Computed values

Mg₃NF₃ in Pm-3m, no. 221 / PBEsol / lattice constant a 4.218 Å / density 3.185 g/cm³ / mean distance to the nearest neighbour 2.109 Å; vs observed: a = 4.216 Å (diffraction), density 3.18 g/cm³ (cubic, X-ray density, powder X-ray diffraction)
PbTiO₃ in Pm-3m, no. 221, in the unit cell of PbZrO₃ / PBE / theoretical smallest direct gap 1.724 eV
Al₆PAs₂Sb₃ in P3m1, no. 156, +1.5% (0001) biaxial strain / LDA / hole mass (harmonic mean over directions) 0.257 m_e / energy relative to the unstrained cell 4.860 meV/atom / mean in-plane stress, positive in tension 2.011 GPa
MnSnTi₂O₆ in R3, no. 146 / PBE / magnetic moment 0.50 μB per atom
α-PbO2-type SnO₂ / PBEsol (remark: doubtful) / hole mass (harmonic mean over directions) 2.249 m_e
SnSi₅C₆ in P3m1, no. 156, -2% axial strain in the [1-100] direction / PBEsol (remark: doubtful: the gap is so narrow that the bands may be inverted) / hole mass (harmonic mean over directions) 0.600 m_e
VNb₂O₇ in Cm, no. 8 / PBE+U / lattice constant a 20.80 Å / lattice constant b 3.853 Å / lattice constant c 12.09 Å / β of the conventional cell 120.8 °
Co₃NiSi₈ in Pm-3m, no. 221 / PBE / lattice constant a 5.382 Å / density 4.901 g/cm³ / mean distance to the nearest neighbour 2.326 Å
AuHO₂, isolated sheet, uniaxial strain of -0.75% parallel to the shortest primitive vector / PBE0@PBE (remark: doubtful) / ionization energy 8.02 eV
PtPdTe4 in C2/m, -1.6% biaxial strain in the (001) plane / PBEsol / density of states within about 0.2 eV of the Fermi level 0.447 states/eV per atom / energy relative to the unstrained cell 4.047 meV/atom / mean in-plane stress, positive in tension -1.730 GPa
Al₂CS in R3m, no. 160, -1% (0001) biaxial strain / MACE-MPA-0+D3(BJ) (machine-learned potential) / volume 14.9 Å³ per atom
Ba₂ZrSnO₆ in P4/mmm, no. 123, -2% axial strain in the [110] direction / PBE / theoretical smallest direct gap 3.796 eV; vs observed: unstrained BaZr0.5Sn0.5O3 (alloy, Pm-3m): band gap 4.2 eV (UV-vis diffuse reflectance at room temperature)
chalcopyrite CuGaSe₂ in I-42d, no. 122 / WC / bulk modulus 66 GPa; vs observed: bulk modulus 71 GPa (chalcopyrite)
Y₂NbTe₂S in P-3m1, no. 164 / PBE / formation energy -0.99 eV per atom
GaS, isolated sheet, ε = +1.6% along the shortest lattice translation, zero transverse strain / PW91 / energy relative to the unstrained cell 1.570 meV/atom / uniaxial stress, positive in tension 1.187 N/m
Ba₂Rh₂N₃F₃ in Fmm2, no. 42 / SevenNet-l3i5 (machine-learned potential) (remark: without LO-TO splitting) / highest zone-center phonon 1137 cm⁻¹